Rb2U3O8(IO3)4 (P-1): calculated and measured properties

Volume: experiment: 16.90 Å³/atom (diffraction) | calculated: r2SCAN meta-GGA 17.31 Å³/atom